DFT results

WNb2S4Se2 [P3m1] / BEEF-vdW / formation energy from the elements -0.9 eV atom⁻¹
K₅PdAgO₂ [P4/mmm] / MACE-MPA-0 (machine-learned potential) / average volume per atom 30 A^3/atom
Rh4AuMg3 [I41/amd] / r2SCAN meta-GGA / calculated energy band gap 0.0 eV
Al₃NiRu [P3m1] / r2SCAN meta-GGA / average volume per atom 15 A^3/atom
LiAgIn2Se4 [I-4], +1% biaxial strain in the (100) plane / PBE0 / calculated energy band gap 2.4 eV
Nb3MoCo3Al [P-6m2] / DFT (PBEsol) / formation energy from the elements 0.1 eV atom⁻¹
HfTiSi₂O₈ [I-4m2], lattice fixed to that of HfSnSi₂O₈ / DFT (PBEsol) / static dielectric constant ε_0 21
ZrTaVMoS₈ [Pmm2] / HSE06+D3(BJ) / magnetization M 0.1 Bohr magnetons per atom
Y₃Fe₂Au [P4/mmm], lattice fixed to that of Y₃Ru₂Au / r2SCAN meta-GGA / magnetization M 0.5 Bohr magnetons per atom
CsYHgSe₃ [Cmcm], -0.75% [010] uniaxial strain / HSE06 hybrid DFT / cell length a 4.280 Å / b-axis lattice constant 16.15 Å / cell length c 11.11 Å / ρ 5.704 g/cm^3 / average nearest-neighbor distance ⟨d_NN⟩ 2.848 Å / shortest Cs–neighbor distance in the first coordination shell 3.663 Å [expt.: CsYHgSe3 (Cmcm): a = 4.223, b = 15.839, c = 10.997 Å (153 K, diffraction, on the paper's own axes); unstrained CsYHgSe3 (orthorhombic, Cmcm): density = 5.954 g/cm³ (single crystal, 153 K, calculated from X-ray cell)]
Pt₃SeS₃Te₂ [P3m1] / rev-vdW-DF2 / calculated energy band gap 0.0 eV
CaFeIrGe₂ [F222], I-4m2 ordering / HSE06 hybrid DFT / density of states N(E) averaged over approximately E_F ± 0.4 eV 0.311 states/eV per atom / spin polarization ratio near the Fermi energy 17.17 % / largest atomic spin magnetic moment 3.198 μ_B
rock-salt zinc sulfide [Fm-3m], (001) plane strained biaxially by -2.4% / PET-OMat-S (machine-learned potential) / strain energy per atom 9.019 meV atom⁻¹ / average in-plane stress (σ_xx + σ_yy)/2 (tensile > 0) -3.960 GPa
In3Ga2AlP6 [Pm], at 3 GPa / r2SCAN meta-GGA / average volume per atom 22 A^3/atom
Ga₂CrTeO₈ [Cmmm], (001) plane strained biaxially by +2.4%, remaining dimensions unchanged / HSE06 hybrid DFT / magnetization M 0.2 Bohr magnetons per atom
FeSe [P63/mmc] / HSE06 hybrid DFT (remark: not the ground state) / magnetization M 1.6 Bohr magnetons per atom
C₁₈H₁₈Cl₂N₂O₂ [P-1], (010) plane strained biaxially by -2% / r2SCAN+D3(BJ) / calculated lowest direct bandgap 3.112 eV
Sn₃Sc₂Se₃Te₃ [C2/m] / HSE06 hybrid DFT (remark: doubtful: the gap is so narrow that the bands may be crossed or inverted) / calculated energy band gap 0.1 eV
Sc₇Fe₂Te₂ [Imm2] / DFT (PBEsol) / density of states N(E) averaged over approximately E_F ± 0.4 eV 0.934 states/eV per atom / spin polarization ratio near the Fermi energy -1.74 % / largest atomic spin magnetic moment 0.183 μ_B
titanium diselenide [P6₃mc], (0001) plane strained biaxially by +1.6%, remaining dimensions unchanged / rev-vdW-DF2 / strain energy per atom 3.780 meV atom⁻¹ / average in-plane stress (σ_xx + σ_yy)/2 (tensile > 0) 1.938 GPa
rhombohedral Bi [R-3m], +1.5% uniaxial strain along [11-20] / HSE12s / calculated energy band gap 0.0 eV [expt.: unstrained Bi (R-3m): smallest direct gap = 0.01 eV (semimetal, gap at L point, approximate)]
NbFeAs [P-62m] / MS1 (remark: not the ground state; doubtful: it relaxed to a cell whose proportions differ from the given one's by over 8%) / density of states N(E) averaged over approximately E_F ± 0.2 eV 0.611 states/eV per atom / spin polarization ratio near the Fermi energy 28.71 % / largest atomic spin magnetic moment 1.845 μ_B
NaLaNiCuAs₂ [P-6m2], (0001) plane strained biaxially by +0.8% / r2SCAN+SOC / density of states N(E) averaged over approximately E_F ± 0.4 eV 0.525 states/eV per atom
Hf₂FeCo [P4/mmm] / PBEsol+DMFT / calculated energy band gap 0.0 eV
CdBi₂ [P-3m1] / DFT (PBEsol) (remark: without LO-TO splitting) / highest phonon wavenumber at q = 0 (without LO–TO splitting) 98 cm⁻¹
UCuAs₂ [P4/nmm], (001) plane strained biaxially by +1.5%, remaining dimensions unchanged / DFT (PBEsol) / density of states N(E) averaged over approximately E_F ± 0.2 eV 1.720 states/eV per atom / spin polarization ratio near the Fermi energy 82.56 % / strain energy per atom 6.875 meV atom⁻¹ / average in-plane stress (σ_xx + σ_yy)/2 (tensile > 0) 3.850 GPa
B₄P₃As [P3m1] / DFT (PBEsol) / static dielectric constant ε_0 10
C₈H₁₀O₄ [P2₁] / rVV10 / average volume per atom 8 A^3/atom [expt.: volume = 8.64 Å³/atom (291 K, diffraction)]
Pd₂Te₃ [R-3m] / HSEsol / calculated energy band gap 0.0 eV
Na2BrI [P4/mmm] / SevenNet-l3i5 (machine-learned potential) / average volume per atom 31 A^3/atom
W4Ta3ReSn4 [Amm2], on the lattice of W4ReMo3Sn4 / SG4 / density of states N(E) averaged over approximately E_F ± 0.4 eV 0.548 states/eV per atom
Pd₂CuGa [P4/mmm], (001) plane strained biaxially by -0.8% / DFT (PBEsol) / average volume per atom 13 A^3/atom